Benchmark for Pb3P4O13 (P-1)

### Volume
| source | value | notes |
|---|---|---|
| expt. | 13.81 Å³/atom | diffraction |
| HSE06+D3 | 13.63 Å³/atom | calculated |
| r2SCAN | 13.9 Å³/atom | calculated |
| HSE06 | 14.23 Å³/atom | calculated |